DFT results

[optB88-vdW] LaIrP [I4₁md, No. 109]: N(E) within ~0.2 eV of E_F = 0.624 states/eV per atom
[PBE] GaAlNSb [Pmc21]: volume = 18.8 Å^3/atom
[optB88-vdW] cubic Laves phase TiCo₂, -1.5% [001] uniaxial strain (remark: doubtful: it includes the strain energy of another functional's geometry): ΔE vs. the undeformed cell = 3.966 meV per atom
[PBEsol] Sr₈Sb₄OH₂ [I4/mmm, No. 139]: E_f = -1.25 eV atom⁻¹
[PBE] Se [Pm-3m]: volume = 23.5 Å^3/atom [measured: Se (P21/c): volume 30.13 Å³/atom (diffraction)]
[HSE06@PBE] ordered InGa₀.₅Al₀.₅O₃ [P6̄m2, No. 187], +1% biaxial strain parallel to (0001): computed E_g^dir = 3.683 eV
[PBE] Bi₄SbO₄Br [C2/m, No. 12]: E_f = -0.84 eV atom⁻¹
[r2SCAN] MgTaNbO₆ [P4̄2₁m, No. 113], -2.4% [001] uniaxial strain: volume = 11.3 Å^3/atom
[GFN1-xTB (tight binding)] ordered Zr₀.₂Ti₀.₈N [R3̄m, No. 166]: wavenumber of the lowest-lying optical phonon at the Brillouin zone centre (negative if imaginary) = 98.08 cm^-1
[PET-OMat-S (machine-learned potential)] PdNiSi [P6₃/mmc, No. 194]: volume = 12.7 Å^3/atom
[LDA] rock-salt RbBr [Fm3̄m, No. 225], +3% biaxial strain in (110), no Poisson relaxation: harmonic mean of the directional hole effective masses = 1.312 m0, ΔE vs. the undeformed cell = 8.086 meV per atom, avg. in-plane stress (+ = tension) = 1.050 GPa
[WC] ordered Sn₀.₅Ge₀.₅O₂ [Cmmm, No. 65], +1.5% [100] uniaxial strain: computed E_gap = 0.44 eV